DFT results

WC predicts that Cs2PdHgBr6 (space group I4/mmm) has a theoretical width of the largest electronic gap close to E_F of 1.269 eV and a theoretical HOMO-LUMO gap of 1.269 eV.
r²SCAN gives a neutral O vacancy (site 2 of 3) in SnHf3O8 (space group C2/m) (36-site supercell) a theoretical width of the largest electronic gap close to E_F of 2.527 eV and a theoretical HOMO-LUMO gap of 2.527 eV.
TASK predicts that Er on the In site in ZnGaInO4 (space group R3m) (1 of 4 replaced) (remark: doubtful) has a theoretical width of the largest electronic gap close to E_F of 1.729 eV. In the lab, undoped ZnGaInO4 (R-3m) shows a band gap of 3.5 eV (single crystal).
r²SCAN gives ordered Cd0.25Zn0.75O (space group Pmm2) a theoretical width of the largest electronic gap close to E_F of 0.669 eV and a theoretical HOMO-LUMO gap of 0.669 eV. Measurements on Cd0.25Zn0.75O (alloy, P63mc) find a band gap of 2.46 eV (film, near-band-edge luminescence).
HSE06 predicts that Sn2Zn2NaK3 (space group Pm) has a theoretical width of the largest electronic gap close to E_F of 0.466 eV and a theoretical HOMO-LUMO gap of 0.466 eV.
PBEsol gives As on the Te site in CaGeTe2 (space group R-3m) (1 of 14 replaced) a theoretical width of the largest electronic gap close to E_F of 1.471 eV and a theoretical HOMO-LUMO gap of 0.000 eV.
HSE06 predicts that Ge on the P site in Li5PS (space group P4/mmm) (1 of 8 replaced) (remark: doubtful: the moment doesn't fit the electron count, so bands are partly filled on this k-mesh) has a theoretical width of the largest electronic gap close to E_F of 1.395 eV, a theoretical HOMO-LUMO gap of 0.000 eV, a total spin moment per cell of 0.500 μ_B and a largest local spin magnetic moment μ_spin of 0.104 μ_B.
PBEsol predicts that a neutral Se vacancy (next to 1 Ac, 2 Bi and 3 Na) in Na2AcBiSe4 (space group P2/m) (32-atom cell) has a theoretical width of the largest electronic gap close to E_F of 0.736 eV and a theoretical HOMO-LUMO gap of 0.403 eV.
HSE06 gives neutral H in an interstitial position in ordered Sn0.5Si0.5O2 (space group Cmmm) (24-site supercell) a theoretical width of the largest electronic gap close to E_F of 3.773 eV and a theoretical HOMO-LUMO gap of 0.000 eV.
r²SCAN gives a neutral O vacancy (site 1 of 2) in Ti3Sr2BaO9 (space group P-3m1) (30-site supercell) (remark: doubtful: the moment doesn't fit the electron count, so bands are partly filled on this k-mesh) a theoretical width of the largest electronic gap close to E_F of 1.755 eV and a theoretical HOMO-LUMO gap of 0.000 eV.
PBEsol gives a neutral Y vacancy in InYSe2 (space group R-3m) (28-site supercell) a theoretical width of the largest electronic gap close to E_F of 0.542 eV and a theoretical HOMO-LUMO gap of 0.000 eV.
DD-RSH-CAM gives RbBrCl2 (space group P63/mmc) a theoretical width of the largest electronic gap close to E_F of 6.168 eV and a theoretical HOMO-LUMO gap of 6.168 eV.
B1WC gives MnRh2S4 (space group I41/amd) a theoretical width of the largest electronic gap close to E_F of 1.740 eV, a theoretical HOMO-LUMO gap of 1.740 eV and a largest local spin magnetic moment μ_spin of 4.270 μ_B.
ωB97X gives Zn5CdS5Se (space group Cm) a theoretical width of the largest electronic gap close to E_F of 7.111 eV and a theoretical HOMO-LUMO gap of 7.111 eV.
PBEsol0+SOC predicts that a neutral S vacancy (site 1 of 2) in Ge5S2Se2Te (space group R3m) (40-site supercell) (remark: doubtful) has a theoretical width of the largest electronic gap close to E_F of 0.421 eV.
r²SCAN gives Y substituting for Lu in LiLuC2O6 (space group R-3) (1 in 4) a theoretical width of the largest electronic gap close to E_F of 5.189 eV and a theoretical HOMO-LUMO gap of 5.189 eV.